Computed values

Zr5MoCu2 (I4/mmm)
functional: r2SCAN
density of states N(E) averaged over approximately E_F ± 0.2 eV: 1.121 states/eV per atom

Al1 Cu1 Hf4 (P4/mmm, no. 123), same cell size and shape as Ti4CuAl
functional: optB88-vdW
density of states N(E) averaged over approximately E_F ± 0.2 eV: 0.651 states/eV per atom

B20 manganese monogermanide, under uniaxial strain of -1.5% in the [001] direction
functional: PBEsol
density of states N(E) averaged over approximately E_F ± 0.2 eV: 0.721 states/eV per atom
spin polarization near the Fermi level: 10.36 %
highest spin magnetic moment among all atomic sites: 1.936 μB
ΔE vs. the undeformed cell: 2.418 meV atom⁻¹
σ (uniaxial, tension positive): -3.783 GPa
expt.: unstrained MnGe (B20, P213): ordered moment = 1.81 μB (for Mn, neutron powder diffraction)

Ag3 Ir1 Sr4 (R-3m, no. 166)
functional: optB86b-vdW
density of states N(E) averaged over approximately E_F ± 0.2 eV: 0.529 states/eV per atom

Be1 Cu1 Hg1 Te3 (Imm2, no. 44)
functional: PBEsol
density of states N(E) averaged over approximately E_F ± 0.2 eV: 0.365 states/eV per atom

Al5 Mn4 Pd1 (P4/mmm, no. 123)
functional: PBEsol
density of states N(E) averaged over approximately E_F ± 0.2 eV: 0.521 states/eV per atom
spin polarization near the Fermi level: -40.00 %
highest spin magnetic moment among all atomic sites: 2.199 μB
magneto-crystalline anisotropy energy per atom (positive values indicate an easy axis): 0.130 meV atom⁻¹
uniaxial magnetocrystalline anisotropy constant K_u (positive for easy axis): 1.610 MJ/m³
μ_orb of the most magnetic element: 0.031 μB

Al3 Co1 Ni2 (Cmmm, no. 65), same cell size and shape as Ru2CoAl3
functional: WC
density of states N(E) averaged over approximately E_F ± 0.2 eV: 0.586 states/eV per atom
spin polarization near the Fermi level: -10.58 %
highest spin magnetic moment among all atomic sites: 0.510 μB

Lu2IrCo (P4/mmm), at 10 GPa
functional: HSE06
density of states N(E) averaged over approximately E_F ± 0.2 eV: 0.272 states/eV per atom
spin polarization near the Fermi level: 6.33 %
highest spin magnetic moment among all atomic sites: 1.503 μB

In2 Pu1 (Fd-3m, no. 227)
functional: PBEsol
density of states N(E) averaged over approximately E_F ± 0.2 eV: 2.440 states/eV per atom
spin polarization near the Fermi level: 83.15 %
highest spin magnetic moment among all atomic sites: 5.436 μB

Sn1 Zr2 (P63/mmc, no. 194)
functional: BEEF-vdW
density of states N(E) averaged over approximately E_F ± 0.2 eV: 0.438 states/eV per atom

L12 Pt3Sn (Pm-3m, no. 221)
functional: mBEEF
density of states N(E) averaged over approximately E_F ± 0.2 eV: 0.295 states/eV per atom
Fermi-surface average of v_F: 3.296 10⁵ m/s

Co1 F6 Ga1 (R-3, no. 148), under uniaxial strain of +0.75% in the [0001] direction
functional: PBEsol
density of states N(E) averaged over approximately E_F ± 0.2 eV: 0.766 states/eV per atom
spin polarization near the Fermi level: -100 %
highest spin magnetic moment among all atomic sites: 3.111 μB
ΔE vs. the undeformed cell: 0.223 meV atom⁻¹
σ (uniaxial, tension positive): 0.648 GPa

Cu2 In1 Y2 (P4/mbm, no. 127), under uniaxial strain of +1.6% in the [110] direction
functional: optB88-vdW
density of states N(E) averaged over approximately E_F ± 0.2 eV: 0.797 states/eV per atom

3R-tantalum carbosulfide, biaxially strained by +3% in the (0001) plane
functional: HSE06+D3(BJ)
density of states N(E) averaged over approximately E_F ± 0.2 eV: 0.242 states/eV per atom
ΔE vs. the undeformed cell: 31.04 meV atom⁻¹
mean in-plane stress σ_∥ (positive = tensile): 10.71 GPa

Se4 Ti1 W1 (Cmmm, no. 65)
functional: r2SCAN+rVV10
density of states N(E) averaged over approximately E_F ± 0.2 eV: 0.728 states/eV per atom

Bi1 Nb2 Sb1 Ti2 (I4mm, no. 107), same cell size and shape as Zr2Ti2BiSb
functional: LDA
density of states N(E) averaged over approximately E_F ± 0.2 eV: 0.918 states/eV per atom

iron(II) chloride, 2D slab
functional: LDA
density of states N(E) averaged over approximately E_F ± 0.2 eV: 0.701 states/eV per atom
spin polarization near the Fermi level: -100 %
highest spin magnetic moment among all atomic sites: 3.431 μB

strontium copper oxychloride (I4/mmm, no. 139)
functional: SCAN+rVV10
density of states N(E) averaged over approximately E_F ± 0.2 eV: 0.119 states/eV per atom

Au4 Co1 Cu3 (Pmmm, no. 47)
functional: PBEsol
density of states N(E) averaged over approximately E_F ± 0.2 eV: 0.629 states/eV per atom
spin polarization near the Fermi level: -58.66 %
highest spin magnetic moment among all atomic sites: 1.634 μB

As2 Ba1 In4 (C2/m, no. 12)
functional: HSE06
density of states N(E) averaged over approximately E_F ± 0.2 eV: 0.340 states/eV per atom

Pt5 Sb1 Sn1 (P4/mmm, no. 123)
functional: HSE06
density of states N(E) averaged over approximately E_F ± 0.2 eV: 0.294 states/eV per atom

Cu1 Ni1 Ru1 (Imm2, no. 44), under uniaxial strain of +1.6% in the [010] direction
functional: optB88-vdW
density of states N(E) averaged over approximately E_F ± 0.2 eV: 1.606 states/eV per atom
Fermi-surface average of v_F: 1.978 10⁵ m/s
ΔE vs. the undeformed cell: 1.211 meV atom⁻¹
σ (uniaxial, tension positive): 1.571 GPa

strontium digallide (P6/mmm, no. 191)
functional: PBEsol
density of states N(E) averaged over approximately E_F ± 0.2 eV: 0.440 states/eV per atom
Fermi-surface average of v_F: 5.601 10⁵ m/s
Hill shear modulus: 34.33 GPa
Young's modulus (Voigt–Reuss–Hill average): 82.89 GPa
elastic stiffness coefficient c11: 114.6 GPa
elastic stiffness coefficient c12: 29.58 GPa

Ba3 Y1 Zn4 (P4/mmm, no. 123)
functional: PBEsol+SOC
density of states N(E) averaged over approximately E_F ± 0.2 eV: 0.777 states/eV per atom